Simulation summary

1. TlAuS (Pnma): HSE06 calculated energy band gap 0.8 eV
2. CuMnO(PO4) (C2/c): r2SCAN calculated energy band gap 0.2 eV
3. CaScMoO<sub>4</sub> (Pnma): r²SCAN+U calculated energy band gap 2.8 eV
4. AcCoO<sub>3</sub> (R-3c): r²SCAN+U calculated energy band gap 0.0 eV
5. Nb<sub>3</sub>NiB<sub>4</sub> (Pmmm): PBE calculated energy band gap 0.0 eV
6. LiMgVO<sub>4</sub> (Cmcm): HSE06 calculated energy band gap 5.1 eV; vs measured: band gap 3.43 eV (powder, UV-Vis diffuse reflectance)
7. Bi<sub>2</sub>SiO<sub>4</sub>Cl<sub>2</sub> (C2/c): HSE06 calculated energy band gap 3.9 eV
8. KMn<sub>3</sub>CuP<sub>3</sub> (Pmm2): r2SCAN calculated energy band gap 0.0 eV
9. hexagonal lanthanum bromide (P6<sub>3</sub>/m): PBE calculated energy band gap 3.0 eV; vs measured: band gap 5.9 eV
10. LiMnSb (P4/nmm): PBE calculated energy band gap 0.1 eV
11. LuNi2Tl (Fm-3m): r2SCAN calculated energy band gap 0.0 eV
12. Y<sub>3</sub>AlO<sub>6</sub> (Cmc2<sub>1</sub>): PBE calculated energy band gap 4.4 eV